FeCuN (space group P4/nmm) by PBEsol → bulk modulus 208 GPa
Cd2Zn2SSe3 (space group #156) by N12-SX → computed band gap 1.94 eV
Zr4AuCu (space group #97) by r²SCAN → lowest optical phonon at the zone centre (negative if imaginary) 82.08 cm⁻¹
KZnP (space group #194), on the lattice of RbZnP by HSE06 (remark: without LO-TO splitting) → highest zone-center phonon 309 cm⁻¹
Ti4PtAg (space group #123) by HSE06 → formation energy -0.40 eV per atom
cubic ZrPt3, +0.75% biaxial strain in the (001) plane by EAM (force field) (remark: without LO-TO splitting) → highest zone-center phonon 180 cm⁻¹
NbPdGe (space group #186) by r²SCAN → formation energy -0.39 eV per atom
PbZnBr2I2 (space group #12) by MACE-MPA-0+D3(BJ) (machine-learned potential) (remark: without LO-TO splitting) → highest zone-center phonon 141 cm⁻¹
ZrTi3Si2Ge2 (space group #6) by r²SCAN → electron-phonon coupling constant λ 0.171, electrons' mean free path at 300 K 12.10 nm
Sc5Y3N8 (space group #99) by PET-MAD-S 1.6 (machine-learned potential) (remark: without LO-TO splitting) → highest zone-center phonon 611 cm⁻¹
NaSi (space group #156) by rev-vdW-DF2 → volume 25.8 Å³ per atom; vs observed: NaSi (C2/c): volume 24.23 Å³/atom (293 K, diffraction)
AgAcPb2Se4 (space group #139), on the lattice of NaAcPb2Se4 by r²SCAN (remark: doubtful) → mean electronic relative permittivity 11.42, long-wavelength refractive index (mean over directions) 3.380
TiTaMoAl (space group #216) by SOGGA → lowest optical phonon at the zone centre (negative if imaginary) 163.4 cm⁻¹
ordered AlP0.25As0.75 (space group #25), -4.5% uniaxial strain along [001] by HSE06 → computed band gap 1.72 eV
PtRh2 (space group #139) by AM05 → density of states within about 0.2 eV of the Fermi level 1.643 states/eV per atom, mean Fermi velocity 4.098 10⁵ m/s
TiW2 (space group #67) by r²SCAN → volume 16.2 Å³ per atom